Simulation summary

| Formula | Symmetry | System | Theory | Remark | Result | lab value |
|---|---|---|---|---|---|---|
| CaPd4Sn2 | P42/mnm | (211) surface, slab: large | RPBE | - | adsorption energy of atomic oxygen at the GGA-RPBE level -0.14 eV | - |
| AlNi2Ho2(112) surface | Immm, no. 71 | - | RPBE | on (112), next to Ho and Ni | Ea(N2(g) dissociative adsorption, RPBE) 0.18 eV | - |
| V2Ti3Cr3Li4O16 | P1, no. 1 | - | r2SCAN meta-GGA | - | formation energy -2.77 eV per atom | - |
| BiAgNa | P4/nmm, no. 129 | - | r2SCAN+rVV10 | - | density ρ 7.40 g/cm3; signed distance to the hull of all other phases (positive above) 89 meV/atom; E_coh per atom 2.45 eV per atom; DOS at EF 0.38 per eV per atom | - |
| Sn3CuCa | Cmmm, no. 65 | - | r2SCAN+rVV10 | - | density ρ 6.21 g/cm3; signed distance to the hull of all other phases (positive above) 15 meV/atom; E_coh per atom 3.68 eV per atom; DOS at EF 0.31 per eV per atom | - |
| Ga2ZnGeN4(102) surface | I-42m, no. 121 | - | r2SCAN meta-GGA | - | specific surface energy 2.03 J/m2 | - |
| Ba4O3(01-15) surface | R-3m, no. 166 | - | r2SCAN+rVV10 | - | WF 2.62 eV | - |
| SrMg5Si2 | Immm | - | r2SCAN+rVV10 | - | K0 48 GPa | - |
| TiSmO3Cl | C2/m, no. 12 | - | r2SCAN+rVV10 | - | density ρ 5.08 g/cm3; signed distance to the hull of all other phases (positive above) 5 meV/atom | - |
| Ta2Te | P4/nmm, no. 129 | - | r2SCAN meta-GGA | - | theoretical energy gap 0.00 eV | - |
| Zn7TaGe8As12P4 | P1, no. 1 | - | HSEsol | - | average volume per atom 21.7 Å^3/atom | - |
| hexagonal FeInO3 | P63/mmc | - | HSEsol | - | largest atom-resolved magnetic moment 3.84 μB; magnetic polarization J 0.00 T; lowest energy among non-FM spin configurations, referenced to FM -195 meV per magnetic atom | - |
| Al16Pd7Sc6 | Fm-3m, no. 225 | - | r2SCAN meta-GGA | - | density ρ 5.03 g/cm3; signed distance to the hull of all other phases (positive above) 6 meV/atom; E_coh per atom 4.57 eV per atom; DOS at EF 0.49 per eV per atom | - |
| Al17O21N3 | P1, no. 1 | Co at the Al position | the study of a defect (r2SCAN, against HSE06's band edges, with one trapped carrier's self-interaction removed) | - | formation energy of the defect with the Fermi level at mid-gap, under growth conditions that favour it 2.20 eV | - |
| ZnDyCsO3 | Cmcm, no. 63 | - | HSE06 hybrid DFT | - | density ρ 6.19 g/cm3; signed distance to the hull of all other phases (positive above) 24 meV/atom | - |
| Zn4Ag7Mg | P-1, no. 2 | - | RPBE | +0.10 eV on another face | adsorption energy of atomic oxygen at the GGA-RPBE level 0.64 eV | - |
| CsAu3Si2 | Pmmn | (100) surface | r2SCAN meta-GGA | - | specific surface energy 0.56 J/m2 | - |
| Si2Te3 (disilicon tritelluride) | P-31m, no. 162 | (10-13) face | r2SCAN+rVV10 | - | specific surface energy 0.26 J/m2 | - |
| CdPd4Si2(111) surface | P4_2/mnm, no. 136 | - | r2SCAN meta-GGA | - | WF 4.58 eV | - |
| TiNi7Bi16O48 | C2/m, no. 12 | - | r2SCAN+U | the magnetic order is undecided | magnetic moment per atom 0.03 μB/atom | - |
| Ti2CaO5 | Pbam, no. 55 | - | r2SCAN meta-GGA | - | magnetic moment per atom 0.00 μB/atom | - |
| Ga(IO3)3 | P63 | - | r2SCAN meta-GGA | - | average volume per atom 14.7 Å^3/atom | volume = 14.56 Å³/atom (290 K, diffraction) |
| stannite CuZn2InS4 | I-42m | Mg on In's site | the study of a defect (r2SCAN, along one configuration coordinate) | - | full width at half-maximum (FWHM) of the defect-related PL band at 300 K 0.18 eV | - |
| β-C2S | P2_1/c, no. 14 | - | G0W0@r2SCAN | - | one-shot GW band gap 7.95 eV | - |
| V2Nb3Ge3 | P6_3/mcm, no. 193 | - | r2SCAN meta-GGA | the magnetic order is undecided | largest atom-resolved magnetic moment 0.09 μB; magnetic polarization J 0.04 T; magnitude of the spin polarisation P at the Fermi energy 17 %; lowest energy among non-FM spin configurations, referenced to FM 3 meV per magnetic atom | - |
| CaO2 (calcium dioxide) | I4/mmm, no. 139 | - | r2SCAN+U ΔSCF, scaled to measurement | - | estimated E_abs (Eu²⁺, lowest 4f→5d) 2.20 eV | - |
| tetradymite (Bi2Te2S) | R-3m, no. 166 | (0001) face | the study of adsorption in HSE06 (starting from r2SCAN+rVV10's structures) | at this coverage | hydrogen adsorption energy calculated with the HSE06 hybrid functional 1.44 eV | - |
| TlAg7P8O28 | P1, no. 1 | - | r2SCAN meta-GGA | the magnetic order is undecided | magnetic moment per atom 0.05 μB/atom | - |
| cherepanovite (rhodium monoarsenide) | - | - | r2SCAN meta-GGA | - | elastic shear modulus 69 GPa; E-modulus 182 GPa | - |
| SnHgCu2Te3S(001) surface | Cm, no. 8 | - | RPBE | relaxed again to a volume 9% larger than its try's | adsorption energy of atomic hydrogen at the GGA-RPBE level 0.52 eV | - |
| Ag2CdSiTe4 | I-42m | - | r2SCAN meta-GGA | - | theoretical energy gap 0.65 eV | - |
| Hf4C3N | R-3m, no. 166 | - | r2SCAN meta-GGA | - | γ (most stable face and termination) 1.81 J/m2; work function of the most stable termination of the lowest-energy surface 3.24 eV | - |